First-principles data

When Hf2NbC2 (R-3m) is calculated with HSE (remark: without LO-TO splitting), the top optical phonon is 638 cm-1.
We ran PET-OMAD-S (machine-learned potential) on In3PAsSb (C2221) (remark: without LO-TO splitting) and found that its top optical phonon is 309 cm-1.
When Hf2C (P-3m1) is calculated with BEEF-vdW (remark: without LO-TO splitting), the top optical phonon is 555 cm-1.
When Pb3SnS4 (R-3m) (+2.4% biaxial strain in the (0001) plane) is calculated with GGA-PBEsol (remark: without LO-TO splitting), the top optical phonon is 225 cm-1.
When β-V2O5 (P21/m) (-1.2% uniaxial strain along [100]) is calculated with r2SCAN+D3(BJ) (remark: without LO-TO splitting), the top optical phonon is 1104 cm-1. In experiments on unstrained V2O5 (P21/m), the highest zone-centre phonon is 1017 cm⁻¹ (powder, Raman spectroscopy).
When LaScCu2O4 (P-3m1) is calculated with GGA-PBEsol (remark: without LO-TO splitting), the top optical phonon is 716 cm-1.
When VPt3Zn2 (P4/mmm) is calculated with r²SCAN (remark: without LO-TO splitting), the top optical phonon is 278 cm-1.
When CuAg2SnTe4 (I-42m) is calculated with MACE-MPA-0 (machine-learned potential) (remark: without LO-TO splitting), the top optical phonon is 157 cm-1.
We ran GGA-PBEsol on MgCdPbZnSe4 (I-4) (-1% uniaxial strain along [110]) (remark: without LO-TO splitting) and found that its top optical phonon is 265 cm-1.
When Hf5TiS6 (P-62m) is calculated with GGA-PBEsol (remark: without LO-TO splitting), the top optical phonon is 366 cm-1.
When Mg3ZnSi2O8 (P-3m1) is calculated with PET-OMat-S+D3(BJ) (machine-learned potential) (remark: without LO-TO splitting), the top optical phonon is 965 cm-1.
We ran GGA-PBEsol on MgHg4S5 (R3m) (remark: without LO-TO splitting) and found that its top optical phonon is 346 cm-1.
When ScMoN3 (Pmc2_1) is calculated with HSE (remark: without LO-TO splitting), the top optical phonon is 955 cm-1.
We ran HSE on Zr2TiAg (P4/mmm) (remark: without LO-TO splitting) and found that its top optical phonon is 250 cm-1.
We ran GGA-PBEsol on Ga2AlBP4 (Amm2) (remark: without LO-TO splitting) and found that its top optical phonon is 615 cm-1.
We ran r²SCAN on Sr4SSe3 (P4/mmm) (remark: without LO-TO splitting) and found that its top optical phonon is 225 cm-1.
We ran r²SCAN on Pb4STe3 (C2/m) (+1.5% uniaxial strain along [010], other dimensions held) (remark: without LO-TO splitting) and found that its top optical phonon is 148 cm-1.
When Co2HfSi2 (I4/mmm) (+1% biaxial strain in the (110) plane) is calculated with HISS (remark: without LO-TO splitting), the top optical phonon is 522 cm-1.
When GeSi7C2 (R3m) is calculated with GGA-PBEsol (remark: without LO-TO splitting), the top optical phonon is 743 cm-1.
We ran r2SCAN+rVV10 on Zr2S2SeTe (P3m1) (remark: without LO-TO splitting) and found that its top optical phonon is 319 cm-1.
We ran SevenNet-0 (machine-learned potential) on Ba5Sb2OTe (P4/mmm) (remark: without LO-TO splitting) and found that its top optical phonon is 233 cm-1.
When La4N2Se3 (C2/c) is calculated with r²SCAN (remark: without LO-TO splitting), the top optical phonon is 521 cm-1.
When In3Al3Sb2As4 (P3m1) (at 3 GPa) is calculated with HSE (remark: without LO-TO splitting), the top optical phonon is 390 cm-1.
We ran PET-OMat-S (machine-learned potential) on MoPt4 (I4/m) (+1% biaxial strain in the (001) plane) (remark: without LO-TO splitting) and found that its top optical phonon is 162 cm-1.
We ran GGA-PBEsol on chalcopyrite CdSnSb2 (remark: without LO-TO splitting) and found that its top optical phonon is 178 cm-1.
We ran r²SCAN on LiHg2BSe4 (I-4) (-1.5% biaxial strain in the (001) plane) (remark: without LO-TO splitting) and found that its top optical phonon is 568 cm-1.
When RaPbSe2 (R-3m) is calculated with SOGGA (remark: without LO-TO splitting), the top optical phonon is 139 cm-1.
When Hf2Ru (P-3m1) is calculated with HSE (remark: without LO-TO splitting), the top optical phonon is 185 cm-1.
We ran PET-MAD-S 1.6 (machine-learned potential) on AuCuGa2O4 (P-6m2) (remark: without LO-TO splitting) and found that its top optical phonon is 726 cm-1.
We ran r2SCAN+D3(BJ) on eta-Hf3N2 (remark: without LO-TO splitting) and found that its top optical phonon is 527 cm-1.
When Sr6GeO8 (Fm-3m) is calculated with rigid-ion Morse (force field) (remark: without LO-TO splitting), the top optical phonon is 635 cm-1.
We ran r²SCAN on ZrMo2SiC4 (P3m1) (remark: without LO-TO splitting) and found that its top optical phonon is 765 cm-1.